Q: What does HSE give for In₃RhGa₂ [Immm]?
A: The average volume per atom is 20 Å³ per atom.

Task: estimate the AM05 result for TiNiCuIn [F-43m].
Answer: average volume per atom 14 Å³ per atom

Task: estimate the GGA-PBEsol result for Sc₂AsO₂ [I4/mmm].
Answer: average volume per atom 15 Å³ per atom

Task: estimate the PET-OMAD-S (machine-learned potential) result for PbSn₂Te₃ [Immm].
Answer: average volume per atom 32 Å³ per atom

Q: What does GGA-PBEsol give for Hf4PtZn [Cmmm]?
A: The average volume per atom is 19 Å³ per atom.

Q: What does HSEsol give for Nb₂Ag [P4/nmm]?
A: The average volume per atom is 17 Å³ per atom.

Task: estimate the r²SCAN result for trisilver arsenate (Ag₃AsO₄) [P4̄3n].
Answer: average volume per atom 14 Å³ per atom
As measured, it has a volume of 14.31 Å³/atom (diffraction).

Task: estimate the GGA-PBEsol result for Hf6PtAl2 [P-62m] (-3% biaxial strain in the (11-20) plane).
Answer: average volume per atom 19 Å³ per atom

Task: estimate the CHGNet 0.3.0 (machine-learned potential) result for CdSnS₂ [C2/m] (-2.4% (001) biaxial strain).
Answer: average volume per atom 23 Å³ per atom

Q: What does MACE-MPA-0 (machine-learned potential) give for Y₄SbP₂Se [P2/m]?
A: The average volume per atom is 25 Å³ per atom.

Q: What does HSE give for Cu₂HgGeS₂Te₂ [C2] (+2% (010) biaxial strain)?
A: The average volume per atom is 25 Å³ per atom.

Q: What does WC give for KGaGe [P6₃/mmc]?
A: The average volume per atom is 28 Å³ per atom.